{"compound": "4H-SiC crystal grown at 2000 °C (anion share 1) with B incorporated at 10^18.55 cm⁻³", "method": "HSE06 defect energies in mass action", "log10 hole carrier concentration (cm-3)": 17.26, "base-10 logarithm of the compensating charge per cubic centimeter": 14.46, "chemical potential excess over saturation [eV]": -0.482}
{"compound": "HeTi8", "space_group": "P3m1", "system": "spin polarisation off", "method": "r2SCAN", "calculated density [g/cc]": 4.38, "crystal binding energy relative to isolated atoms [eV atom⁻¹]": 3.87, "DOS at EF [per eV per atom]": 0.761}
{"compound": "antiperovskite Sc3InB", "space_group": "Pm-3m", "system": "(221) surface", "method": "r2SCAN+rVV10", "γ_surf [J m-2]": 1.65}
{"compound": "SrSn3S4", "space_group": "R3m", "method": "r2SCAN+rVV10", "ΔEf [eV atom⁻¹]": -0.97}
{"compound": "CaSc2O4", "space_group": "Pnma", "method": "r2SCAN", "ΔEf [eV atom⁻¹]": -3.69}
{"compound": "LaRu3B2", "space_group": "P6/mmm", "method": "r2SCAN", "calculated density [g/cc]": 9.46, "energy above the convex hull of competing phases [meV atom⁻¹]": 50, "crystal binding energy relative to isolated atoms [eV atom⁻¹]": 6.31, "DOS at EF [per eV per atom]": 0.62}
{"compound": "Gd2RuPd", "space_group": "P4/mmm", "method": "r2SCAN", "remark": "the magnetic order is undecided", "maximum local moment m_max [μ_B]": 7.14, "μ_0M_s [T]": 0.96, "absolute value of the spin polarization at EF [%]": 1, "E(lowest non-FM order) − E(FM) [meV per magnetic atom]": -1}
{"compound": "BaCa2(O2)3", "space_group": "C2/c", "method": "r2SCAN+rVV10", "calculated density [g/cc]": 4.20, "crystal binding energy relative to isolated atoms [eV atom⁻¹]": 4.81}
{"compound": "BaBeSi", "space_group": "P6_3/mmc", "method": "PBE", "net magnetic moment μ [μB/atom]": 0.00}
{"compound": "CoTaS4", "space_group": "P2_1/m", "method": "r2SCAN+rVV10", "volume [Å³ per atom]": 18.3}
{"compound": "magnesium-doped GaAs with a dopant concentration of 10^18.33 cm⁻³, grown at 900 °C and anion share 0.42", "method": "HSE (33% exact exchange) defect energies in mass action", "log10 hole carrier concentration (cm-3)": 18.33, "base-10 logarithm of the compensating charge per cubic centimeter": 13.61, "chemical potential excess over saturation [eV]": -0.297}
{"compound": "Li2BaCaH6", "space_group": "P4/mmm", "method": "HSE06", "calculated smallest direct band-gap energy Eg,dir [eV]": 2.72}
{"compound": "α-ThNi2P2", "method": "r2SCAN", "calculated density [g/cc]": 8.62, "energy above the convex hull of competing phases [meV atom⁻¹]": -56, "crystal binding energy relative to isolated atoms [eV atom⁻¹]": 5.52, "DOS at EF [per eV per atom]": 0.48}
{"compound": "LiBaAl4O6N", "space_group": "P6_3mc", "method": "r2SCAN", "ΔEf [eV atom⁻¹]": -2.91}
{"compound": "AuCu3-type USn3", "method": "r2SCAN", "maximum local moment m_max [μ_B]": 2.49, "μ_0M_s [T]": 0.00, "absolute value of the spin polarization at EF [%]": 0.0, "E(lowest non-FM order) − E(FM) [meV per magnetic atom]": -109}
{"compound": "UCoSn", "space_group": "P-62m", "method": "r2SCAN", "net magnetic moment μ [μB/atom]": 0.71, "observed": "saturation moment per atom = 0.4033 μB"}
{"compound": "ZnTe, doped with 10^18.5 cm⁻³ Li, grown at 1000 °C with anion share 1 and 10^−1 bar of hydrogen, annealed at 500 °C", "method": "r2SCAN", "log10 hole carrier concentration (cm-3)": 19.49, "decimal logarithm of the solubility in atoms per cubic centimetre": 20.75, "chemical potential excess over saturation [eV]": -0.802}
{"compound": "Ta2Se", "space_group": "P4/nmm", "method": "PBE", "net magnetic moment μ [μB/atom]": 0.00}
{"compound": "CoPt4CuAl2", "space_group": "Amm2", "system": "hydrogen interstitial (H_{i})", "method": "PBEsol", "interstitial hydrogen binding energy [eV]": -0.53, "ΔV on adding one H atom [Å3]": 3.0, "net cell magnetic moment change ΔM for one added H atom [μ_B]": -0.12}
{"compound": "BaAg2", "space_group": "P6/mmm", "method": "r2SCAN", "volume [Å³ per atom]": 29.8, "observed": "BaAg2 (Imma): volume = 28.16 Å³/atom (diffraction)"}
{"compound": "WPt", "space_group": "P4/mmm", "method": "PBE", "net magnetic moment μ [μB/atom]": 0.00}
{"compound": "CaAlSiH", "space_group": "P3m1", "method": "HSE06", "calculated VBM–CBM gap [eV]": 0.86}
{"compound": "PrHoAl4", "space_group": "F-43m", "system": "interstitial H", "method": "r2SCAN", "remark": "4f moments left out", "interstitial hydrogen binding energy [eV]": -0.11, "ΔV on adding one H atom [Å3]": 3.3, "net cell magnetic moment change ΔM for one added H atom [μ_B]": 0.00}
{"compound": "copper-doped ZnTe with a dopant concentration of 10^16.7 cm⁻³, grown at 700 °C and anion share 0.75", "method": "r2SCAN", "log10 hole carrier concentration (cm-3)": 18.16, "acceptor ionisation energy [eV]": 0.0873, "decimal logarithm of the solubility in atoms per cubic centimetre": 20.14, "chemical potential excess over saturation [eV]": -1.05}
{"compound": "Pb2CdI6", "space_group": "P-31m", "method": "r2SCAN+rVV10", "ΔEf [eV atom⁻¹]": -0.71}
{"compound": "+0.5% strained GaP with Cd at a concentration of 1×10¹⁷ cm⁻³", "method": "effective-mass theory with HSE06 parameters and dopant level, in ionisation statistics", "freezeout temperature [K]": 202}
{"compound": "CsCaPO4", "space_group": "P31c", "method": "r2SCAN+U, scaled to measurement", "Eem(Mn²⁺) from r²SCAN+U [eV]": 2.53}
{"compound": "LaGdAc2O6", "space_group": "Pm", "method": "r2SCAN", "volume [Å³ per atom]": 16.9}
{"compound": "Nb2Pb2C", "space_group": "P-3m1", "method": "r2SCAN", "volume [Å³ per atom]": 20.6}
{"compound": "layered hexagonal MgMoN2 (10-10)", "method": "r2SCAN", "ionization potential [eV]": 3.37}
{"compound": "WS2, doped with 10^20 cm⁻³ Nb, grown at 1100 °C with anion share 0.9", "method": "HSE06 defect energies with mass action", "log10 hole carrier concentration (cm-3)": 19.02, "chemical potential excess over saturation [eV]": -0.605}
{"compound": "YRu2Si2", "space_group": "I4/mmm", "method": "r2SCAN", "calculated density [g/cc]": 6.97, "crystal binding energy relative to isolated atoms [eV atom⁻¹]": 6.18, "DOS at EF [per eV per atom]": 0.421}